orthorhombic NaCoPbO4 (sodium cobalt lead oxide) (space group Cmcm, #63) / PBE+U / largest on-site spin moment 2.910 μB
tetragonal ordered CdSe0.8Te0.2 (space group I-4m2, #119) / PET-MAD-S 1.6 (machine-learned potential) / elastic stiffness c44 22.12 GPa / Hill-averaged Poisson ratio 0.345 / v_L (polycrystal) 3.451 km/s / polycrystalline shear wave velocity 1.677 km/s / θ_D from the mean sound velocity 180.4 K
Hf3Zr2S10 (space group C2/m), +2% uniaxial strain along [010] / GLLB-SC / computed lowest direct bandgap 1.888 eV
cubic intermetallic Mg2CuCd (space group Fm-3m, #225) / DFT-LDA / V/N 17 Å^3/atom
anti-Ruddlesden-Popper Sr4Sb2O (space group I4/mmm, #139), under +2.25% shear between [100] and [001] / HSE06@PBE / computed lowest direct bandgap 1.758 eV
orthorhombic intermetallic V3Mn (space group Cmmm, #65), uniaxially strained by +2.4% along [001], zero transverse strain / GGA-PBE / density of states within about 0.2 eV of the Fermi energy 1.030 states/eV per atom / ΔE vs. the undeformed cell 6.784 meV per atom / applied uniaxial stress (σ > 0 for tension) 6.982 GPa
tetragonal CdCoO2 (cadmium cobalt oxide) (space group P-4m2, #115) / GGA-PBEsol / V/N 13 Å^3/atom
HfSe2 (hafnium selenide), 2D form, strained +0.5% along both in-plane axes / GGA-PBEsol / E_vac − E_VBM 6.4 eV
rhombohedral Na5CoF8 (sodium cobalt fluoride) (space group R-3m, #166) / PBE+U / magnetic moment 0.3 μB per atom
orthorhombic Tm2CrB2 (thulium chromium boride) (space group Pnma, #62) / GGA-PBE / V/N 17 Å^3/atom
monoclinic ordered GeS0.25Se1.75 (space group C2, #5) / PBE+D3(BJ) (remark: doubtful: it relaxed to a cell whose proportions differ from the given one's by over 8%) / V/N 26 Å^3/atom
Ge2S3Se (space group P3m1) / rVV10 / formation energy per atom -0.2 eV/atom
Fe2PI (space group R-3m) / GGA-PBE / magnetic moment 0.5 μB per atom
rhombohedral BaNiCr3O8 (barium nickel chromium oxide) (space group R-3m, #166) / PBE+U / formation energy per atom -2.1 eV/atom
orthorhombic AgCaAlAs2 (silver calcium aluminum arsenide) (space group Pmmm, #47) / PET-OMat-S (machine-learned potential) / V/N 28 Å^3/atom
Fe2Ga (space group Cmmm), at 9 GPa / GGA-PBEsol / V/N 11 Å^3/atom
trigonal Mg2CdZnS4 (magnesium cadmium zinc sulfide) (space group P3m1, #156), lattice parameters set to Mg2CdZnSe4 values / GGA-PBEsol / θ_D from the mean sound velocity 304.0 K
GeSiO4 (space group I41md) / GGA-PBE / computed bandgap energy 2.6 eV
4H-SiC, P = 5 GPa / HSE06@PBE / computed lowest direct bandgap 4.431 eV [lab value: SiC (3C, F-43m) at ambient pressure: smallest direct gap = 6.0 eV (298 K)]
rhombohedral KTaO3 (potassium tantalum oxide) (space group R-3, #148) / GGA-PBE / V/N 16 Å^3/atom [lab value: KTaO3 (Pm-3m): volume = 12.69 Å³/atom (298 K, diffraction)]
tetragonal BaCaZr2O6 (barium calcium zirconium oxide) (space group P4/mmm, #123), input structure: variant 2 in space group P4/mmm / GGA-PBEsol / mass per unit volume 5.316 g/cc / ⟨d_NN⟩ 2.229 Å / unit-cell edge length a 4.146 Å / unit cell dimension c 8.286 Å / smallest separation between any zirconium atom and another atom 2.028 Å
monoclinic Ga3Al3N4As2 (space group Cm, #8) / GGA-PBE / formation energy per atom -0.4 eV/atom
orthorhombic Li2FeO3 (lithium iron oxide) (space group Cmc2_1, #36), biaxially strained by +2% in the (100) plane, cell otherwise fixed / LDA+U / computed bandgap energy 0.7 eV
Rb2PtS2 (space group Immm), -3.6% uniaxial strain along [100] / GGA-PBE / maximum distance from Rb to its first-shell neighbors 4.294 Å / mean transverse strain ε_trans 1.002 %